(110) Ni3Zn2Ga surface (P4/mmm), slab thickness = 3.9 Å; r2SCAN; work function Φ 4.5 eV
(100) ruthenium oxide surface (P42/mnm), slab thickness = 8.9 Å; PBEsol; work function Φ 5.7 eV [experiment: RuO2 (tetragonal, P42/mnm): work function = 5.2 eV]
PdNiGe2, (100) film, ≈9-Å-thick layer with the outermost Ni substituted by Pt, indices in the ordered crystal's lattice basis; PBE; work function Φ 4.6 eV
(10-10) Pb2SnSeTe2 surface (P-3m1), slab thickness = 3.9 Å; r2SCAN+rVV10; work function Φ 4.1 eV
(11-20) Co2NiSi6 surface (P-3m1), slab thickness = 3.8 Å; PBE; work function Φ 4.7 eV
ScBi2SbTe6, Cd(Bi) defect (site 2 of 2) in a sheet, site fraction 1/4; r2SCAN+rVV10 (remark: doubtful); work function Φ 5.4 eV
Cu, (0001) film, about 13 Å thick; PBE; work function Φ 4.8 eV
(100) AgIn surface (C2/m), slab thickness = 9.6 Å; optB88-vdW (remark: doubtful: the k-mesh, or the interpolation on it, may be too coarse); work function Φ 4.2 eV
(100) PbSn4Se5 surface (I4/mmm), slab thickness = 6.3 Å; r2SCAN; work function Φ 4.3 eV
(100) PdNiGeSi surface (Pmn21), slab thickness = 10.0 Å; r2SCAN; work function Φ 4.7 eV
(010) HfZrTiN3 surface (Imm2), slab thickness = 6.7 Å; PBE; work function Φ 2.4 eV
fcc La (Fm-3m), (001) surface, 7.7 Å film; LDA; work function Φ 3.0 eV [experiment: La (P63/mmc): work function = 3.3 eV (value at 0 K)]
(11-20) L11 PtCu surface, slab thickness = 5.5 Å; LDA; work function Φ 5.4 eV
(001) rutile molybdenum(IV) oxide surface (P42/mnm), slab thickness = 8.0 Å; PBE; work function Φ 4.0 eV [experiment: MoO2 (monoclinic distorted rutile, P21/c): work function = 5.15 eV (VLEED)]
(11-20) PdNiSi4 surface (R-3m), slab thickness = 3.9 Å; r2SCAN; work function Φ 4.4 eV
Janus PtSSe (P3m1), sheet, N = 3 layers; LDA (remark: doubtful); work function Φ 5.8 eV
ordered Ta0.75Nb0.25S2 (P-3m1), sheet, N = 3 layers; rVV10; work function Φ 5.3 eV
(001) ordered CoGe0.5Si0.5 surface (P21), slab thickness = 9.0 Å; PBEsol; work function Φ 4.6 eV
TiSnS4 (C2/m), sheet, N = 2 layers; optB86b-vdW; work function Φ 6.5 eV
(001) ordered W0.5Mo0.5 surface (Imma), slab thickness = 4.5 Å; PBEsol; work function Φ 4.6 eV
B2 NiAl (Pm-3m), (110) surface, 8.1 Å film; PBEsol; work function Φ 4.8 eV [experiment: work function = 4.81 eV (CsCl structure (B2), (110) face, photoemission low-energy cutoff)]
HfNbCN (R3m), (11-20) surface, 8.0 Å film; PBE; work function Φ 3.4 eV
B2 NiMn (Pm-3m), (110) surface, 10.1 Å film; PBEsol; work function Φ 4.7 eV
(10-10) InAl2 surface (P-3m1), slab thickness = 15.9 Å; PBEsol; work function Φ 3.8 eV